DFT results

Crystal; Space group; Case; observed; Theory; Atomic volume [Å3/atom]
cubic MgCaAl4O8; F-43m; -; -; PBEsol; 10.2
α-B; -; -0.8% (10-10) biaxial strain; unstrained B (R-3m): volume = 7.32 Å³/atom (diffraction); PBEsol; 7.1